Calculations on a phosphorus atom occupying a selenium lattice site (site 2 of 3) in Na<sub>2</sub>GeSe<sub>3</sub> (space group P2<sub>1</sub>/c, monoclinic) (1 in 12) with HSE yield a lattice constant a of 7.154 Å, a lattice constant b of 16.27 Å, a lattice constant c of 6.080 Å, a mean distance from the doped site to its nearest neighbour of 2.255 Å and a change in volume per atom of -0.423 %.

Calculations on a lithium atom occupying a calcium lattice site in Ca<sub>2</sub>RuZn<sub>3</sub> (space group R-3m, rhombohedral) (1 in 8) with GGA-PBEsol yield a lattice constant a of 5.398 Å, a lattice constant c of 12.71 Å, a mean distance from the doped site to its 16 nearest neighbours of 3.117 Å and a change in volume per atom of -1.801 %.

Calculations on a gold atom occupying a cobalt lattice site in CoOsF<sub>6</sub> (space group R-3, rhombohedral) (1 in 4) with r²SCAN yield a lattice constant a of 5.011 Å, a lattice constant c of 14.45 Å, a mean distance from the doped site to its 6 nearest neighbours of 2.367 Å and a change in volume per atom of 3.747 %.

With HSE, we obtain for SrSbS<sub>2</sub>I (space group P2<sub>1</sub>/m, monoclinic) a lattice constant a of 7.675 Å, a lattice constant b of 5.259 Å, a lattice constant c of 8.932 Å, a density of 3.836 g/cm³, a mean distance to the nearest neighbour of 2.702 Å and a β of the conventional cell of 106.0 °.

As measured, VB (Cmcm) has a density of 5.62 g/cm³ (X-ray density). Calculations on VB (space group I4<sub>1</sub>/amd, tetragonal) with r²SCAN yield a lattice constant a of 2.989 Å, a lattice constant c of 16.05 Å, a density of 5.721 g/cm³, a mean distance to the nearest neighbour of 2.011 Å and a mean distance from V to its 7 nearest neighbours of 2.248 Å.

With r²SCAN, we obtain for MgSnP2O8 (space group C2/m) a lattice constant a of 7.917 Å, a lattice constant b of 5.265 Å and a lattice constant c of 6.558 Å.

With r²SCAN, we obtain for HfPd<sub>14</sub>Ag (space group P4/mmm, tetragonal) a lattice constant a of 5.581 Å and a lattice constant c of 7.850 Å.

With r²SCAN, we obtain for NbPd<sub>14</sub>Al (space group P4/mmm, tetragonal) a lattice constant a of 5.539 Å and a lattice constant c of 7.786 Å.

With r²SCAN, we obtain for a sodium atom occupying a lithium lattice site in lithium niobite (LiNbO<sub>2</sub>) (1 in 8) a lattice constant a of 2.912 Å, a lattice constant c of 10.57 Å, a mean distance from the doped site to its 6 nearest neighbours of 2.202 Å and a change in volume per atom of 2.173 %.

Experiment gives YCoIn5 (P4/mmm) a = 4.551, c = 7.433 Å. With r²SCAN, we obtain for YCoIn<sub>5</sub> (space group P4/mmm, tetragonal) a lattice constant a of 4.546 Å and a lattice constant c of 7.450 Å.

Calculations on a lutetium atom occupying a lead lattice site in clausthalite (PbSe) (25% Lu) with r²SCAN yield a lattice constant a of 6.072 Å, a mean distance from the doped site to its 6 nearest neighbours of 3.036 Å and a change in volume per atom of -5.061 %.

Calculations on TiTa2Nb5 (space group I4/mmm) with r²SCAN yield a lattice constant a of 4.662 Å and a lattice constant c of 13.18 Å.

Calculations on Mn2RhGa (space group F-43m) with GGA-PBEsol (remark: not the ground state) yield a lattice constant a of 5.955 Å.

Calculations on a zinc atom occupying a gallium lattice site in Mg<sub>2</sub>Ir<sub>5</sub>GaB<sub>2</sub> (space group P4/mbm, tetragonal) (1 in 4) with r²SCAN yield a lattice constant a of 9.406 Å, a lattice constant c of 2.919 Å, a mean distance from the doped site to its 8 nearest neighbours of 2.584 Å and a change in volume per atom of -0.100 %.

With HSE, we obtain for an yttrium atom occupying a molybdenum lattice site in tetragonal SrMoO<sub>4</sub> (12.5% Y) a lattice constant a of 5.485 Å, a lattice constant c of 12.04 Å, a mean distance from the doped site to its 4 nearest neighbours of 2.131 Å and a change in volume per atom of 2.203 %.

Calculations on YNiGeSi (space group Cmcm, orthorhombic) with r²SCAN yield a lattice constant a of 4.016 Å, a lattice constant b of 16.68 Å, a lattice constant c of 4.006 Å, a density of 6.148 g/cm³, a mean distance to the nearest neighbour of 2.487 Å and a shortest distance between two atoms of 2.298 Å.

With r²SCAN, we obtain for Mg<sub>5</sub>In (space group R32, rhombohedral) a lattice constant a of 5.501 Å, a lattice constant c of 15.45 Å, a density of 2.909 g/cm³, a mean distance to the nearest neighbour of 3.155 Å and a shortest distance between two atoms of 3.154 Å.

Calculations on Rb<sub>4</sub>I<sub>4</sub>Cl<sub>23</sub>F (space group Cm, monoclinic) with GGA-PBEsol (remark: doubtful: the cell may not be fully relaxed) yield a lattice constant a of 22.39 Å, a lattice constant b of 8.517 Å and a lattice constant c of 13.33 Å.

In experiments on MoP2 (Cmc21), a = 3.13, b = 11.12 Å (single crystal, single-crystal X-ray diffraction, on the paper's own axes). Calculations on MoP<sub>2</sub> (space group Cmc2<sub>1</sub>, orthorhombic) with r²SCAN yield a lattice constant a of 3.160 Å, a lattice constant b of 11.20 Å and a lattice constant c of 5.004 Å.

With r²SCAN, we obtain for a gold atom occupying a zinc lattice site (8-fold site) in Ca<sub>4</sub>Zn<sub>3</sub>Sn (space group R-3m, rhombohedral) (1 in 12) a lattice constant a of 5.218 Å, a lattice constant c of 25.79 Å, a mean distance from the doped site to its 8 nearest neighbours of 3.151 Å and a change in volume per atom of -0.443 %.

Calculations on Sr<sub>2</sub>RhZn (space group R3m, rhombohedral) with r²SCAN yield a lattice constant a of 4.334 Å and a lattice constant c of 24.04 Å.

With r²SCAN, we obtain for an indium atom occupying a germanium lattice site in YGeS (space group I4/mmm, tetragonal) (1 in 10) a lattice constant a of 3.798 Å, a lattice constant c of 17.66 Å, a mean distance from the doped site to its 4 nearest neighbours of 2.786 Å and a change in volume per atom of 1.249 %.

Calculations on Hf<sub>4</sub>Zr<sub>3</sub>C<sub>7</sub> (space group R-3m, rhombohedral) with r²SCAN yield a lattice constant a of 3.302 Å and a lattice constant c of 56.65 Å.

With r²SCAN, we obtain for In2Ga3Al2N7 (space group Cm) a lattice constant a of 10.81 Å, a lattice constant b of 3.244 Å, a lattice constant c of 9.756 Å and a β of the conventional cell of 95.58 °.